crystal; space group; system; functional; remark; result; experimental value
Ba3In2As4; No. 15; -; DFT (PBEsol); -; V/N 31.4 Å³/atom; -
In3Al2P2Bi3; No. 160; -; HSE06 hybrid DFT; -; calculated VBM–CBM gap 0.00 eV; -
Mg3BN3; P63/mmc; +3% uniaxial strain along [1-100], other dimensions held; r2SCAN meta-GGA; -; "average nearest-neighbour interatomic distance 1.745 Å; smallest first-neighbour distance of nitrogen 1.342 Å; longest N–neighbour distance in the first coordination sphere 2.076 Å"; -
CdS; R3m; -; PET-OMat-S (machine-learned potential); -; V/N 26.2 Å³/atom; CdS (F-43m): volume = 24.81 Å³/atom (diffraction)
Ni4InGe3; No. 229; -; DFT (PBEsol); -; "D(E) averaged from about 0.2 eV below to about 0.2 eV above E_F 0.486 states/eV per atom; modulus of rigidity (Hill average) 23.87 GPa; polycrystalline Young's modulus (Hill) 67.90 GPa; single-crystal elastic constant C11 174.2 GPa; single-crystal elastic constant C12 132.2 GPa; single-crystal elastic constant C44 26.01 GPa"; -
TiV2MoN4; P3m1; -; DFT (PBEsol); -; V/N 9.0 Å³/atom; -
Ge6SiC; No. 156; -; DFT-LDA; -; D(E) averaged from about 0.2 eV below to about 0.2 eV above E_F 0.091 states/eV per atom; -
nickel monosilicide; No. 59; in the unit cell of NiAl; DFT (PBEsol); -; "D(E) averaged from about 0.2 eV below to about 0.2 eV above E_F 0.280 states/eV per atom; mean Fermi speed 4.429 10⁵ m/s; free-carrier plasma energy averaged over all directions 3.887 eV; direction-averaged ρλ 18.01 10⁻¹⁶ Ω m²"; unstrained NiSi (Pnma): plasma energy = 3.8 eV (Drude fit to optical constants)
LaIrAs2; R-3m; -; TM; -; V/N 20.0 Å³/atom; -
TaMoN2; No. 174; -; MS0; -; V/N 11.1 Å³/atom; -
calcium hexafluorotitanate; No. 225; uniaxial strain ∥ [110]: +2%; DFT (PBEsol); -; calculated min. direct gap 4.868 eV; -
K3RbSnGeAs4; No. 1; -; MACE-MPA-0 (machine-learned potential); -; bulk elastic modulus 22 GPa; -
Cd2MgSe2Te; No. 71; in the unit cell of Pb2MgSe2Te; DFT (PBEsol); without LO-TO splitting; highest-frequency Γ mode without LO–TO splitting 141 cm⁻¹; -
GaBP2; No. 115; uniaxial strain ∥ [001]: +1%; r2SCAN meta-GGA; -; average lateral strain -0.244 %; -
CuAlSn2O6; No. 146; under 4 GPa pressure; rigid-ion Morse (force field); without LO-TO splitting; highest-frequency Γ mode without LO–TO splitting 837 cm⁻¹; -
PtS; P42/mmc; -3% biaxial strain in the (100) plane; DFT (PBEsol); -; softest optical mode frequency at q = 0 (negative if unstable) 107.3 cm⁻¹; -